First-principles data

Within r2SCAN+U, La4CoO8 (C2/c) is found to have a gap slope with pressure of -23.8 meV/GPa, a calculated gap slope with log volume of 2.69 eV, a calculated least direct gap slope with log volume of 2.75 eV, a log moment slope with log volume of 0.77 and a hydrostatic bulk modulus of 113 GPa. Within hybrid DFT (HSE06), Cs2ZrCl6 (Fm-3m) is found to have a calculated band gap of 4.95 eV. In the lab, Cs2ZrCl6 (Fm-3m) shows an optical gap of 4.77 eV (nanostructure, UV-visible absorption onset). FeCo6Ni (Amm2, no. 38) was studied in DFT (r2SCAN), where its resistivity times mean free path along worst axis equals 9.75 ×10⁻¹⁶ Ω m² and its spin polarisation of current equals 79 %. Zr3Ge2 (P4/mbm, no. 127) was studied in DFT (r2SCAN), where its mean Bader charge (Zr) equals 1.10 e and its mean Bader charge (Ge) equals -1.65 e. Within DFT (r2SCAN), Ni21Zn2B20 (I4/mmm, no. 139) is found to have an interband ε2 (3 eV) of 10 and an interband ε2 (5 eV) of 8.3. Cs2NaCrCl6 (Fm-3m, no. 225) was studied in r2SCAN+U+rVV10, where its mean Bader basin volume (Cs) equals 35.1 Å³, its mean Bader basin volume (Na) equals 8.9 Å³, its mean Bader basin volume (Cr) equals 9.1 Å³ and its mean Bader basin volume (Cl) equals 29.7 Å³. Within r2SCAN+U shifted to the HSE06 gap, CrTaO4 (P21/c, no. 14) is found to have a refractive index at 589 nm (at 25° from c) of 2.23, a refractive index at 589 nm (along b) of 2.24 and a refractive index at 589 nm (at 50° from a) of 2.38. LaPd4Cu2 (I4/mmm) was studied in DFT (r2SCAN), where its colour CIELAB (L*) equals 77, its colour CIELAB (a*) equals 1, its colour CIELAB (b*) equals 3 and its colour CIELAB (C*) equals 3. CaIrSn2 (Cmcm, no. 63) was studied in DFT (r2SCAN), where its states at the Fermi level per eV per atom of its element (Ca 3d) equals 0.25, its states at the Fermi level per eV per atom of its element (Ir 5d) equals 0.34, its states at the Fermi level per eV per atom of its element (Sn 5s) equals 0.040 and its states at the Fermi level per eV per atom of its element (Sn 5p) equals 0.28. Within DFT (r2SCAN), CsAgMnSe2 (I-4m2, no. 119) is found to have a mean spins with what they induce (Mn) of 4.89 μB. SrMg5Au2 (Immm, no. 71) was studied in DFT (r2SCAN), where its states at Fermi level with spin-orbit coupling equals 0.47 per eV per atom. Within DFT (r2SCAN), NiRh4Zn5 (P4/mmm, no. 123) is found to have an energy of formation of -0.41 eV/atom. Within r2SCAN shifted to the HSE06 gap, Li2CaZrF8 (I-4, no. 82) is found to have an onset of direct absorption at 1 per μm of 8.60 eV, a calculated onset above band gap of 0.05 eV, an onset of direct absorption at 10 per μm of 8.98 eV, a direct absorption at 589 nm of 0.00 per μm and an efficiency of an ideal solar cell 0.5 μm thick by direct absorption of 0.0 %. Within DFT (r2SCAN), Pd3CuS (P21, no. 4) is found to have a volume of 14.9 Å³/atom. Within DFT (r2SCAN), MgNiIn2 (Cmcm, no. 63) is found to have a wavelength (dip in reflectance) of 630 nm and a reflectance (dip in reflectance) of 54 %. ZnSc2S4 (Fd-3m, no. 227) was studied in r2SCAN+SOC, where its valence split off energy equals 0.088 eV, its valence spin splitting equals 0.00 meV, its valence spin splitting coefficient α equals 0.00 eV Å, its conduction spin splitting equals 0.00 meV and its conduction spin splitting coefficient α equals 0.00 eV Å.